Computed values

Al in Fm-3m, at 10 GPa by DFT (PBE) => elastic constant C44 59.60 GPa, Poisson's ratio (Hill average) 0.312, longitudinal speed of sound in a polycrystal 7.967 km/s, transverse speed of sound in a polycrystal 4.168 km/s, elastic Debye temperature 564.2 K [measured: Al (Fm-3m) at ambient pressure: Poisson's ratio = 0.35 (293 K), longitudinal speed of sound = 6.32 km/s (at 5 MHz), transverse speed of sound = 3.04 km/s (polycrystal, 295 K), Debye temperature = 398 K (calorimetric, fitted to heat capacity curve); Al (fcc, Fm-3m) at ambient pressure: C44 = 28 GPa]
Nb2TaCN2 in P3m1 by DFT (PBEsol) => volume 10.8 Å³/atom
HfWAlC in P-6m2 by DFT (PBEsol) => lowest optical phonon at the zone centre (negative if imaginary) 58.20 cm⁻¹, resistivity from phonons at 300 K (in the basal plane) 51.46 μΩ cm, resistivity from phonons at 300 K (along c) 98.19 μΩ cm, electron-phonon coupling constant λ 0.803, electrons' mean free path at 300 K 2.541 nm
B2PN in Cm by PET-OMAD-S (machine-learned potential) => shear modulus (Hill average) 178.4 GPa, Young's modulus (Hill average) 422.4 GPa, highest zone-centre vibration of the computed cell 971.0 cm⁻¹, energy of mixing from BN and BP in the P63mc structure 514.7 meV/atom, Poisson's ratio (Hill average) 0.183, Vickers hardness (empirical estimate) 26.95 GPa
CaF2-type platinum dialuminide, +3% (110) biaxial strain by DFT (PBEsol) (remark: without LO-TO splitting) => highest zone-center phonon 297 cm-1
yttrium monoselenide (YSe) in Fm-3m, fixed YS cell by DFT (PBEsol) => electrons' mean free path at 300 K 6.203 nm
TiTaAl2 in I4/mmm by DFT (PBEsol) => lattice constant a 3.959 Å, lattice constant c 8.150 Å, density 7.351 g/cm³, mean distance to the nearest neighbour 2.800 Å
ScAl2N3 in P3m1 by DFT (PBEsol) => lowest optical phonon at the zone centre (negative if imaginary) 118.1 cm⁻¹, mean lattice thermal conductivity at 300 K 88.00 W/(m K), lattice thermal conductivity across the c axis at 300 K 108.8 W/(m K), lattice thermal conductivity along the c axis at 300 K 46.37 W/(m K), mean lattice thermal conductivity at 300 K with a single isotope of each element 88.07 W/(m K)
TiHfC2 in P4/mmm by DFT (LDA) => formation energy -0.96 eV/atom
Au2CuAl in I-4m2 by SevenNet-l3i5 (machine-learned potential) => formation energy -0.23 eV/atom
Ga3AlSb4 in P-4m2 by DFT (PBEsol) => elastic constant C33 80.70 GPa, elastic constant C44 38.49 GPa, Poisson's ratio (Hill average) 0.256, Vickers hardness (empirical estimate) 4.629 GPa, longitudinal speed of sound in a polycrystal 4.233 km/s, transverse speed of sound in a polycrystal 2.423 km/s
antifluorite dirubidium sulfide in Fm-3m by HSE06@PBE => calculated band gap 2.91 eV